Nb<sub>2</sub>O<sub>5</sub> (#5)
functional: HSE06
calculated band-gap energy: 3.28 eV
measured: Nb2O5 (phase not stated): band gap = 3.4 eV (approximate)

Ba<sub>4</sub>AlVO<sub>8</sub> (#7)
functional: HSE06
calculated band-gap energy: 4.09 eV

InI<sub>3</sub> (#70)
functional: HSE06
calculated band-gap energy: 2.43 eV
measured: InI3 (P21/c): band gap = 2.71 eV (powder, diffuse reflectance)

KTl<sub>2</sub>AlF<sub>6</sub> (#225)
functional: HSE06
calculated band-gap energy: 5.83 eV

CoOs2As6 (P-1)
functional: r2SCAN
calculated band-gap energy: 0.71 eV

RbPbF<sub>3</sub> (#161)
functional: HSE06
calculated band-gap energy: 5.15 eV

RbCu2I2Br (Imm2)
functional: DD-r2SCANH with spin-orbit coupling
calculated band-gap energy: 3.85 eV

Nb<sub>2</sub>CSe<sub>2</sub> (#164)
functional: r2SCAN+D4
calculated band-gap energy: 0.00 eV

InS<sub>2</sub> (#160)
functional: rev-vdW-DF2
calculated band-gap energy: 0.00 eV

Ba<sub>5</sub>CaP<sub>3</sub> (#157)
functional: r2SCAN
calculated band-gap energy: 0.00 eV

LaHfO<sub>2</sub>N oxynitride perovskite
functional: DD-r2SCANH with spin-orbit coupling
calculated band-gap energy: 3.48 eV
measured: band gap = 3.35 eV

Ba<sub>2</sub>Si<sub>3</sub>O<sub>6</sub>(TeO<sub>3</sub>)<sub>2</sub> (#198)
functional: DD-r2SCANH with spin-orbit coupling
calculated band-gap energy: 6.31 eV

ZnCo2O4 (P4122)
functional: HSE06
calculated band-gap energy: 2.44 eV
measured: ZnCo2O4 (Fd-3m): optical gap = 2.26 eV (film, optical transmission)

PdPt<sub>2</sub>P<sub>6</sub> (#14)
functional: r2SCAN+rVV10
calculated band-gap energy: 0.82 eV

SnGe5Si4 (P1)
functional: HSE06
calculated band-gap energy: 1.01 eV

bixbyite In<sub>2</sub>O<sub>3</sub>
functional: DD-r2SCANH with spin-orbit coupling
calculated band-gap energy: 3.56 eV
measured: band gap = 2.8 eV (cubic)

sulvanite-type Cu<sub>3</sub>VSe<sub>4</sub>
functional: HSE06
calculated band-gap energy: 1.73 eV

CrSi<sub>12</sub>As<sub>6</sub> (#148)
functional: r2SCAN
calculated band-gap energy: 0.00 eV

Sn<sub>2</sub>As<sub>5</sub> (#2)
functional: HSE06
calculated band-gap energy: 0.00 eV

LaZn<sub>2</sub>NbN<sub>4</sub> (#152)
functional: HSE06
calculated band-gap energy: 2.93 eV

Ca<sub>2</sub>In<sub>4</sub>As<sub>3</sub>P (#156)
functional: HSE06
calculated band-gap energy: 0.75 eV

CsTl3Br4 (Pm-3m)
functional: HSE06
calculated band-gap energy: 2.98 eV

HgTe<sub>5</sub> (#154)
functional: HSE06
calculated band-gap energy: 1.27 eV

Er<sub>4</sub>HfAs<sub>2</sub>Se<sub>2</sub>S (#71)
functional: r2SCAN+rVV10
remark: 4f levels left out
calculated band-gap energy: 0.00 eV

NiAs-type AlAs
functional: HSE06
calculated band-gap energy: 0.00 eV
measured: AlAs (F-43m): band gap = 2.16 eV

K<sub>2</sub>In<sub>2</sub>TeS<sub>3</sub> (#15)
functional: HSE06
calculated band-gap energy: 2.59 eV

Zn<sub>2</sub>VO<sub>4</sub> (#74)
functional: r2SCAN+U
calculated band-gap energy: 1.31 eV

ZnBeTe<sub>2</sub> (#115)
functional: DD-r2SCANH with spin-orbit coupling
calculated band-gap energy: 2.49 eV

MgZnSiO<sub>4</sub> (#146)
functional: HSE06
calculated band-gap energy: 5.47 eV

monoclinic In<sub>2</sub>Ge<sub>2</sub>O<sub>7</sub>
functional: G0W0 with spin-orbit coupling
calculated band-gap energy: 4.81 eV
measured: band gap = 4.43 eV

MgSiAs2 (Pna21)
functional: r2SCAN
calculated band-gap energy: 1.77 eV
measured: MgSiAs2 (I-42d): optical gap = 1.83 eV (at an unstated temperature)

ZnSc<sub>8</sub>Hf<sub>6</sub>N<sub>15</sub> (#12)
functional: r2SCAN
calculated band-gap energy: 0.00 eV